Calculations on Li4Cu [I4/mmm] with DFT (PBEsol) yield a bulk modulus of 21 GPa.
Calculations on Cu5ZnSe [P4/mmm] with DFT (r2SCAN) yield a phonon-limited resistivity at 300 K of 13 μΩ cm.
With LAK, we obtain for MgScCu4 [F-43m] (+2% uniaxial strain along [111], other dimensions held) a density of states within about 0.2 eV of the Fermi level of 0.486 states/eV per atom.
Calculations on CrTiSi3C5 [P3m1] with DFT (PBEsol) yield a bulk modulus of 202 GPa.
Calculations on Sc3GaO6 [R-3] with hybrid DFT (HSE06) yield a computed band gap of 6.3 eV.
Calculations on Al3PAs2 [I-4m2] (at 3 GPa) with DFT (PBEsol) yield a computed band gap of 1.3 eV.
With evGW0@r2SCAN, we obtain for Cd3Zn3Se5Te [P3m1] a computed band gap of 1.7 eV.
With PBE0+SOC, we obtain for GaAlB2Sb4 [Pmm2] (+1% equibiaxial strain in (001)) a computed smallest direct gap of 0.968 eV, an energy relative to the unstrained cell of 1.995 meV/atom and a mean in-plane stress, positive in tension of 1.362 GPa.
Calculations on K2CaTa2O7 [I4/mmm] with HSE03 yield a computed band gap of 3.2 eV.
Calculations on Mn2Fe3 [Fmmm] with MEAM (force field) yield a shear modulus (Hill average) of 66.83 GPa, a Young's modulus (Hill average) of 175.8 GPa, a Poisson's ratio (Hill average) of 0.315, a longitudinal speed of sound in a polycrystal of 5.668 km/s, a transverse speed of sound in a polycrystal of 2.946 km/s and an elastic Debye temperature of 429.1 K.
Calculations on lanthanum oxide [R-3c] with DFT (PBEsol) yield a bulk modulus of 107 GPa. As measured, La2O3 (P-3m1) has a bulk modulus of 102 GPa (powder, high-pressure X-ray diffraction).
Calculations on Pd4SnBi [F-43m] (fixed Ag4SnBi cell) with hybrid DFT (HSE06) yield a lowest optical phonon at the zone centre (negative if imaginary) of -79.96 cm⁻¹.
Calculations on Li2BaCaAs2 [P-3m1] with hybrid DFT (HSE06) yield a volume of 24 Å³/atom.
Calculations on Fe2Co [I4/mmm] (pressurized to 16 GPa) with DFT (r2SCAN) yield a lowest optical phonon at the zone centre (negative if imaginary) of 275.4 cm⁻¹.
Calculations on VAg [P4/nmm] with PET-OMat-S (machine-learned potential) (remark: without LO-TO splitting) yield a top optical phonon of 281 cm-1.
With MS-PBEl, we obtain for iron tetraboride [Immm] an energy of formation of -0.1 eV/atom.
With MS-B86bl, we obtain for CaMgScWO6 [Cm] a volume of 12 Å³/atom.
Calculations on Ag2InGaSe2Te2 [C2] (+1% equibiaxial strain in (001)) with PET-OMAD-S+D3(BJ) (machine-learned potential) yield a volume of 28 Å³/atom.
Calculations on KZrSbO5 [C2/c] with DFT (PBEsol) yield an energy of formation of -2.2 eV/atom.
Calculations on InGa2Al2N5 [Imm2] with DFT (PBEsol) yield a static permittivity of 10.
With hybrid DFT (HSE06), we obtain for Zn2Si2P2SbAs [P1] (remark: doubtful: it includes the strain energy of another functional's geometry) an energy of mixing from ZnSiPAs and ZnSiPSb in the Cc structure of 12.77 meV/atom.
Calculations on CaZn2As2 [P-3m1] with DFT (PBEsol) (remark: without LO-TO splitting) yield a top optical phonon of 215 cm-1.
With hybrid DFT (HSE06), we obtain for Mg2CdO3 [P-3m1] (-0.8% equibiaxial strain in (10-10)) a computed smallest direct gap of 3.707 eV.
With DFT-LDA, we obtain for Cs2AgRhCl6 [Fm-3m] a volume of 24 Å³/atom.
With DFT-LDA, we obtain for ZrSSe [P-3m1] a volume of 22 Å³/atom.
Calculations on potassium fluoroselenite [P21/m] (uniaxial strain ∥ [100]: +1.6%) with evGW0@r2SCAN yield a computed smallest direct gap of 7.595 eV.
Calculations on FePt5 [Cmmm] with hybrid DFT (HSE06) yield a volume of 15 Å³/atom.
With DFT (PBEsol), we obtain for corundum-type gallium oxide (ε = +4.5% along [1-100], all other strain components zero) a computed smallest direct gap of 2.374 eV. In the lab, unstrained Ga2O3 (α (corundum), R-3c) shows a smallest direct gap of 5.3 eV.
With EAM (force field), we obtain for B19 TiPt [Pmma] (+1% equibiaxial strain in (001)) a volume of 16 Å³/atom. Experiment gives unstrained TiPt (Pm-3m) a volume of 16.26 Å³/atom (diffraction).
Calculations on B5N4Sb [I-4] with DFT (r2SCAN) (remark: without LO-TO splitting) yield a top optical phonon of 1007 cm-1.
With DFT (PBEsol), we obtain for Sr2In3Sn [Cm] an energy of formation of -0.5 eV/atom.
Calculations on Cu2CdPbS2Se2 [Fmm2] with HISS yield a volume of 23 Å³/atom.